| Crystal | Space group | Case | experiment | Method | Remark | Result |
|---|---|---|---|---|---|---|
| monoclinic Cs2InSb | P2_1/m | - | - | HSE06 hybrid DFT | - | lattice constant a 7.901 Å; lattice constant b 4.665 Å; lattice constant c 11.40 Å; density 4.171 g/cm³; mean distance to the nearest neighbour 3.426 Å; β of the conventional cell 107.8 ° |
| monoclinic Ag2CdGeSe3Te | Cm | - | - | HSE06 hybrid DFT | - | lattice constant a 8.583 Å; lattice constant b 8.419 Å; lattice constant c 7.495 Å; density 5.675 g/cm³; mean distance to the nearest neighbour 2.514 Å; β of the conventional cell 124.2 ° |
| monoclinic Mg2Cd3ZnO6 | P2/m | - | - | r2SCAN meta-GGA | - | lattice constant a 5.595 Å; lattice constant b 3.188 Å; lattice constant c 8.008 Å; density 6.364 g/cm³; mean distance to the nearest neighbour 2.106 Å; β of the conventional cell 90.89 ° |
| monoclinic C16H6Cl2N4 | P2_1/c | - | - | r²SCAN+D3(BJ) | - | lattice constant a 3.735 Å; lattice constant b 19.20 Å; lattice constant c 8.967 Å; density 1.724 g/cm³; mean distance to the nearest neighbour 1.253 Å; β of the conventional cell 103.1 ° |
| monoclinic Li3RhH6 | C2/m | - | - | r2SCAN meta-GGA | - | lattice constant a 8.268 Å; lattice constant b 4.792 Å; lattice constant c 4.785 Å; density 2.757 g/cm³; mean distance to the nearest neighbour 1.724 Å; β of the conventional cell 124.5 ° |
| LaTeSe2O | P4/nmm | +1.5% biaxial strain in the (001) plane | - | r2SCAN meta-GGA | - | lattice constant a 4.213 Å; lattice constant c 13.75 Å; density 5.992 g/cm³; mean distance to the nearest neighbour 2.584 Å; shortest distance from Se to its first shell of neighbours 2.548 Å; longest distance from Se to its first shell of neighbours 3.208 Å |
| orthorhombic MoRu6Co | Cmm2 | +0.8% axial strain in the [010] direction | - | r2SCAN meta-GGA | - | lattice constant a 5.399 Å; lattice constant b 8.574 Å; lattice constant c 4.653 Å; density 11.74 g/cm³; mean distance to the nearest neighbour 2.627 Å; shortest distance from Ru to its first shell of neighbours 2.618 Å |
| BaSr3O3 | Imm2 | - | - | HSE06 hybrid DFT | - | lattice constant a 8.148 Å; lattice constant b 8.229 Å; lattice constant c 11.56 Å; density 3.841 g/cm³; mean distance to the nearest neighbour 2.440 Å; shortest distance from Sr to its first shell of neighbours 2.399 Å |
| Ru4Rh2NiAl7 | C2/m | at 6 GPa | - | r2SCAN meta-GGA | - | lattice constant a 12.45 Å; lattice constant b 4.153 Å; lattice constant c 8.805 Å; density 8.037 g/cm³; mean distance to the nearest neighbour 2.517 Å; shortest distance from Ru to its first shell of neighbours 2.507 Å |
| rhombohedral NbMoN2 | R-3m | P = 6 GPa | - | r2SCAN meta-GGA | - | lattice constant a 3.120 Å; lattice constant c 14.61 Å; density 8.776 g/cm³; mean distance to the nearest neighbour 2.172 Å; shortest distance from Mo to its first shell of neighbours 2.177 Å; longest distance from Mo to its first shell of neighbours 2.177 Å |
| rhombohedral Al3Se2 | R-3m | - | - | r2SCAN meta-GGA | - | lattice constant a 3.709 Å; lattice constant c 24.96 Å; density 4.002 g/cm³; mean distance to the nearest neighbour 2.701 Å |
| monoclinic TaAsP | P2/c | +1.6% axial strain in the [010] direction | - | r2SCAN meta-GGA | - | lattice constant a 7.640 Å; lattice constant b 6.833 Å; lattice constant c 9.104 Å; density 9.237 g/cm³; mean distance to the nearest neighbour 2.519 Å; shortest distance from P to its first shell of neighbours 2.243 Å |
| Hf5VC6 | C2/m | - | - | r2SCAN meta-GGA | - | lattice constant a 5.586 Å; lattice constant b 9.679 Å; lattice constant c 5.587 Å; density 11.84 g/cm³; mean distance to the nearest neighbour 2.247 Å; β of the conventional cell 109.5 ° |
| TiCoSi | Pnma | at 4 GPa | TiCoSi (Pnma): a = 6.1 Å (powder, Guinier X-ray diffraction, on the paper's own axes) | r2SCAN meta-GGA | - | lattice constant a 6.054 Å; lattice constant b 3.668 Å; lattice constant c 6.784 Å; density 5.947 g/cm³; mean distance to the nearest neighbour 2.364 Å; shortest distance from Si to its first shell of neighbours 2.254 Å |
| Mo2AsP | Pmm2 | - | - | r2SCAN meta-GGA | - | lattice constant a 3.248 Å; lattice constant b 3.293 Å; lattice constant c 17.18 Å; density 8.075 g/cm³; mean distance to the nearest neighbour 2.490 Å |
| hexagonal InBi2 | P6/mmm | - | - | r2SCAN meta-GGA | - | lattice constant a 5.723 Å; lattice constant c 3.315 Å; density 9.409 g/cm³; mean distance to the nearest neighbour 3.308 Å; shortest distance from Bi to its first shell of neighbours 3.304 Å; longest distance from Bi to its first shell of neighbours 3.696 Å |
| tetragonal Ag5Li3 | P4/mmm | P = 12 GPa | - | r2SCAN meta-GGA | doubtful | lattice constant a 2.873 Å; lattice constant c 14.05 Å |
| orthorhombic NbW5Mo | Fmm2 | (010) in-plane biaxial strain of -2% | - | r2SCAN meta-GGA | - | lattice constant a 3.114 Å; lattice constant b 4.573 Å; lattice constant c 30.93 Å; density 16.70 g/cm³; mean distance to the nearest neighbour 2.690 Å; shortest distance from W to its first shell of neighbours 2.677 Å |
| MgAgAs-type ErPtSb | - | - | - | GGA-PBEsol | - | lattice constant a 6.521 Å; density 11.59 g/cm³; mean distance to the nearest neighbour 2.824 Å |
| C14H8N2 | P21 | - | a = 3.78, b = 11.368, c = 12.089 Å (single crystal, 173 K, single-crystal diffraction, on the paper's own axes) | r²SCAN+D3(BJ) | doubtful: two programs disagree under rVV10 | lattice constant a 3.750 Å |
| orthorhombic TaMoAsP | Imm2 | - | - | r2SCAN meta-GGA | - | lattice constant a 3.310 Å; lattice constant b 3.374 Å; lattice constant c 11.40 Å; density 9.987 g/cm³; mean distance to the nearest neighbour 2.506 Å |
| α-PbO2-type GeO2 | - | (010) in-plane biaxial strain of -2% | unstrained GeO2 (phase not stated): density 4.28 g/cm³ | HSE06 hybrid DFT | - | lattice constant a 4.221 Å; lattice constant b 5.406 Å; lattice constant c 4.666 Å; density 6.528 g/cm³; mean distance to the nearest neighbour 1.843 Å; shortest distance from Ge to its first shell of neighbours 1.843 Å |
| Hg7STe6 | I-4m2 | - | - | r2SCAN meta-GGA | - | lattice constant a 4.604 Å; lattice constant c 45.06 Å; density 7.654 g/cm³; mean distance to the nearest neighbour 2.797 Å |
| trigonal HfVS3Te | P3m1 | (0001) in-plane biaxial strain of -3% | - | r²SCAN+rVV10 | - | lattice constant a 3.463 Å; lattice constant c 12.48 Å; density 5.805 g/cm³; mean distance to the nearest neighbour 2.494 Å; shortest distance from Te to its first shell of neighbours 2.784 Å; longest distance from Te to its first shell of neighbours 2.784 Å |